crystal; symmetry; system; theory; remark; result; measured
CdZnGe2O6; R3; -; r²SCAN; -; formation energy -1.68 eV/atom; -
In (indium); R-3m; neutral single vacancy, supercell size: 27 atoms; r²SCAN; doubtful; density of states within about 0.4 eV of the Fermi level 0.458 states/eV per atom; -
La4Bi3; I-43d; magnesium atom occupying a bismuth lattice site, 16.7% Mg doping; r²SCAN; -; density of states within about 0.4 eV of the Fermi level 1.003 states/eV per atom; -
HgZnSeTe; R3m; In substituting for Zn, 1 in 7; PBE; -; substitution energy 0.43 eV; -
HfTaTe4; P2/m; two-dimensional crystal, 4-layer; r2SCAN+rVV10; -; work function 4.61 eV; -
2H-tungsten ditelluride; P6_3/mmc; two-dimensional crystal, thickness 1 layer; rev-vdW-DF2; -; electron affinity 3.78 eV; -
LiFeP; P4/nmm; -; PBEsol; -; "lattice constant a 3.648 Å; lattice constant c 5.824 Å; density 4.016 g/cm³; mean distance to the nearest neighbour 2.327 Å; shortest distance between two atoms 2.189 Å"; a = 3.696 Å (single crystal)
CdHgSTe; P3m1; (11-20) surface, 8.9 Å film; r2SCAN+D4; -; ionization potential 5.78 eV; -